- AlCuPt [P3m1, No. 156]: EAM (force field) (remark: doubtful: it relaxed to a cell whose proportions differ from the given one's by over 8%) bulk modulus 147 GPa
- elemental tin [P6₃/mmc, No. 194]: LDA bulk modulus 46 GPa [experimental value: Sn (β, I41/amd): bulk modulus = 58 GPa]
- B11 AgZr [P4/nmm, No. 129]: EAM (force field) (remark: doubtful: it relaxed to a cell whose proportions differ from the given one's by over 8%) bulk modulus 110 GPa
- Al₄B₃P₇ [Cm, No. 8]: PET-OMat-S+D3(BJ) (machine-learned potential) bulk modulus 111 GPa
- Sn₂Si [P3m1, No. 156]: PBEsol bulk modulus 48 GPa
- palladium(II) sulfide [P4₂/mmc, No. 131]: PBEsol bulk modulus 115 GPa
- NbTiSi₂ [Immm, No. 71]: PBEsol bulk modulus 159 GPa
- In₃AlPSb₃ [R3m, No. 160]: r2SCAN bulk modulus 52 GPa
- TiRh₂Mn [Fm-3m, No. 225]: PBEsol bulk modulus 207 GPa
- cubic rubidium lead triiodide: PBEsol bulk modulus 17 GPa
- ZnGe₂O₅ [Cmcm, No. 63]: rigid-ion Morse (force field) bulk modulus 191 GPa
- Ge9Si [R3m]: PET-OMat-S (machine-learned potential) bulk modulus 58 GPa
- In₄TeSe₂S [P3m1, No. 156]: SevenNet-l3i5+D3(BJ) (machine-learned potential) bulk modulus 26 GPa
- Cs [Im-3m]: PBEsol bulk modulus 2 GPa [experimental value: bulk modulus = 2.1 GPa (corrected to 0 K and for zero-point phonon effects)]
- aluminium: PBEsol bulk modulus 83 GPa [experimental value: bulk modulus = 72.2 GPa (300 K)]
- Ru [Fm-3m]: r2SCAN bulk modulus 334 GPa [experimental value: Ru (P63/mmc): bulk modulus = 320.8 GPa (298 K, isothermal)]
- MoSeTe [P-6m2, No. 187]: rev-vdW-DF2 bulk modulus 45 GPa
- L12 Pt₃Cu: PET-OMat-S (machine-learned potential) bulk modulus 216 GPa
- Y₂InGaN₄ [P4/mmm, No. 123]: PET-MAD-S 1.6 (machine-learned potential) bulk modulus 163 GPa
- ZnCdSSe [P3m1, No. 156]: PET-OMat-S (machine-learned potential) bulk modulus 52 GPa
- NiCo5Pd2 [P3m1]: MACE-MPA-0 (machine-learned potential) bulk modulus 188 GPa
- TiSTe [P63mc]: PBE+D3(BJ) bulk modulus 38 GPa
- NbHfN₂ [P4/mmm, No. 123]: LDA bulk modulus 328 GPa
- Cu₂ClI [R-3m, No. 166]: GFN1-xTB (tight binding) bulk modulus 74 GPa